We ran PW91 on Hf2Zr2NbN5 [I4/mmm] (at 10 GPa) and found that its N(E) within ~0.2 eV of EF is 0.299 states/eV per atom. We ran GGA-PBEsol on MgW [Cmmm, No. 65] (-3% biaxial strain parallel to (010)) and found that its lowest optical phonon frequency at Γ (imaginary shown as negative) is 99.46 cm-1. When MgCu6Zn [P4/mmm] is calculated with LAK, the N(E) within ~0.2 eV of EF is 0.275 states/eV per atom. We ran GGA-PBEsol on Ge3Si [P-4m2, No. 115] and found that its elastic-constant Debye temperature TD is 398.1 K. We ran GGA-PBEsol on Y2ScAlN4 [P4mm, No. 99] and found that its formation energy is -1.62 eV per atom. We ran GGA-PBE on HfZrO4 [P-4m2, No. 115] (uniaxial [110] strain of -1.6%) and found that its energy difference ΔE with respect to the unstrained lattice is 3.917 meV/atom and its uniaxial normal stress (compression negative) is -6.598 GPa. When tiemannite (HgSe) (+2.4% biaxial strain parallel to (001)) is calculated with PBEsol+D3 (remark: doubtful: differences from other cells or methods may come from unequal k-meshes, smearings or other settings), the lowest optical phonon frequency at Γ (imaginary shown as negative) is 126.1 cm-1. When HfTiMo2Si4 [Pmm2, No. 25] is calculated with GGA-PBE, the N(E) within ~0.2 eV of EF is 0.512 states/eV per atom. When AuCuPd [P2/m, No. 10] (+3.6% shear, axes [100] and [010]) is calculated with GGA-PBEsol, the mean nearest-neighbor separation is 2.578 Å, the minimum first-shell distance around Au is 2.658 Å and the maximum distance from Au to its first-shell neighbors is 2.900 Å. We ran MACE-MPA-0+D3(BJ) (machine-learned potential) on SbBN2 [R3, No. 146] (remark: without LO-TO splitting) and found that its highest phonon wavenumber at q = 0 (without LO–TO splitting) is 1071 cm-1. When PtGe [P-3m1, No. 164] (with the lattice vectors of SnGe) is calculated with r²SCAN, the N(E) within ~0.2 eV of EF is 0.474 states/eV per atom. When Ga3AlAs4 [Pmm2, No. 25] (+2% biaxial strain parallel to (100)) is calculated with GGA-PBE (remark: doubtful: the gap is so narrow that the bands may be inverted), the me* is 0.02 m_0. We ran PBE0 on half-Heusler TiCoSb [F-43m] (+1.2% uniaxial strain along [110]) and found that its calculated energy gap is 2.11 eV. We ran PBEsol+D3(BJ) on Ga2AlAs2Sb [I-4m2, No. 119] (+1% biaxial strain parallel to (001)) and found that its energy difference ΔE with respect to the unstrained lattice is 1.525 meV/atom and its average in-plane stress (tensile positive) is 0.980 GPa. We ran MACE-MPA-0 (machine-learned potential) on Rb2CrF6 [Fm-3m, No. 225] (+3% biaxial strain parallel to (001)) and found that its energy difference ΔE with respect to the unstrained lattice is 1.105 meV/atom and its average in-plane stress (tensile positive) is 0.434 GPa. When Cs6Cr2O5 [Cm, No. 8] (under uniaxial strain of +1% in the [100] direction, other dimensions fixed) is calculated with GGA-PBE, the mean nearest-neighbor separation is 2.398 Å, the minimum first-shell distance around Cr is 1.786 Å and the maximum distance from Cr to its first-shell neighbors is 1.858 Å. When Sn2GeSi [R3m, No. 160] is calculated with PET-OMat-S (machine-learned potential), the mean atomic volume is 29.0 Å3/atom. When Mn6In2CN [P4/mmm, No. 123] (-0.5% biaxial strain parallel to (001)) is calculated with PET-OMat-S (machine-learned potential), the mean atomic volume is 12.1 Å3/atom. We ran WC on T′-La2CuO4 [I4/mmm] (remark: doubtful) and found that its N(E) within ~0.2 eV of EF is 0.126 states/eV per atom. As measured, BaZnOS (Cmcm) has a volume of 19.47 Å³/atom (240 K, diffraction). When BaZnOS [Cmcm, No. 63] is calculated with MACE-MPA-0 (machine-learned potential), the mean atomic volume is 20.2 Å3/atom. Measurements on unstrained HfO2 (phase not stated) find an electronic permittivity of 4 (refractive index squared). We ran GGA-PBEsol on HfO2 [P42/nmc, No. 137] (under uniaxial strain of +2% in the [001] direction, other dimensions fixed) and found that its lowest optical phonon frequency at Γ (imaginary shown as negative) is 67.04 cm-1 and its direction-averaged optical dielectric constant is 5.093. We ran GGA-PBEsol on α-CdSO4 [Pmn21] and found that its bulk modulus K is 60 GPa. We ran HSE06@PBE on Mo4SSeTe6 [Pm, No. 6] (uniaxial [010] strain of +1%) and found that its calculated energy gap is 0.84 eV. Experimentally, Zn2SiO4 (willemite, R-3) has a band gap of 5.4 eV. When Zn2SiO4 [I-42m, No. 121] is calculated with PBE+U, the calculated smallest direct gap is 3.361 eV.